Crystal & Space group & Case & Theory & Remark & Result & experimental value \\
\hline
C14H20AgF12N2O2 & P2/c & - & SevenNet-l3i5+D3(BJ) (machine-learned potential) & - & incompressibility 7 GPa & - \\
CaCu6Ge2 & No. 123 & - & BLYP & doubtful: it includes the strain energy of another functional's geometry & formation energy per atom -0.11 eV atom⁻¹ & - \\
gamma′-TiCo3 & - & (110) biaxial strain, ε_∥ = +3%, ε_⊥ = 0 & LDA+SOC & - & magnetic moment per atom 0.61 μ_B/atom & - \\
MgLa2TiO6 & No. 148 & fixed MgLa2SnO6 cell & AM05+SOC & - & computed direct gap E_g,dir 3.178 eV & - \\
Zn4InAlO7 & No. 194 & under uniaxial strain of -2.4% in the [1-100] direction & DFT (r2SCAN) & - & ⟨ε_⊥⟩ 0.820 % & - \\
TiV2CrN4 & Imma & Imma order with 62% unlike pairs & hybrid DFT (HSE06) & doubtful & magnetic moment per atom 0.07 μ_B/atom & - \\
Mn2IrCo2PdAl2 & No. 74 & - & optPBE-vdW & - & density of electronic states g(E) within roughly 0.4 eV on either side of the Fermi level 0.443 states/eV per atom; spin polarization P close to the Fermi level 40.49 %; largest atomic spin magnetic moment 3.245 μ_B & - \\
RbLiGeF6 & No. 149 & - & DFT (PBEsol) & - & formation energy per atom -2.78 eV atom⁻¹ & - \\
trigonal selenium & - & - & r2SCAN+D3(BJ) & - & isotropic shear modulus μ (Hill approximation) 10.92 GPa; VRH-averaged elastic modulus E 27.57 GPa; elastic stiffness coefficient c11 20.72 GPa; elastic stiffness coefficient c12 7.60 GPa; elastic stiffness coefficient c13 19.72 GPa & shear modulus = 6.6 GPa (trigonal gray, polycrystal), Young's modulus = 23.4 GPa (hexagonal, isotropic average of single-crystal elastic constants, ultrasonics), C11 = 19.8 GPa (single crystal), C12 = 7.1 GPa (hexagonal, single crystal, 300 K), C13 = 20.2 GPa (single crystal) \\
Y5CoHg4 & No. 123 & 0.5 GPa & HSE03 & - & magnetic moment per atom 0.07 μ_B/atom & - \\
B2 RhFe & Pm-3m & - & DFT (r2SCAN) & - & density of electronic states g(E) within roughly 0.2 eV on either side of the Fermi level 0.853 states/eV per atom; average band velocity magnitude at E_F 3.237 10⁵ m/s; spin polarization P close to the Fermi level -82.30 %; isotropic shear modulus μ (Hill approximation) 85.53 GPa; VRH-averaged elastic modulus E 226.6 GPa; elastic stiffness coefficient c12 173.2 GPa & Young's modulus = 170 GPa (measured Young's modulus) \\
Si6C5Sn & No. 156 & 0.5 GPa & vdW-DF-C09 & - & density of electronic states g(E) within roughly 0.4 eV on either side of the Fermi level 0.244 states/eV per atom & - \\
HfWO4 & No. 109 & - & hybrid DFT (HSE06) & doubtful: it includes the strain energy of another functional's geometry & formation energy per atom -2.62 eV atom⁻¹ & - \\
La2Cu2S5 & P42/m & - & HSEsol & - & computed energy band gap 0.00 eV & - \\
Mg2LaSmCu4 & P-6m2 & +1% uniaxial strain along [0001] & optB88-vdW+U & - & density of electronic states g(E) within roughly 0.2 eV on either side of the Fermi level 1.355 states/eV per atom; spin polarization P close to the Fermi level 56.16 %; largest atomic spin magnetic moment 5.435 μ_B & - \\
CsSbN2 & No. 227 & 2 GPa & r2SCAN+D3(BJ) & - & atomic volume 21.4 Å³ per atom & - \\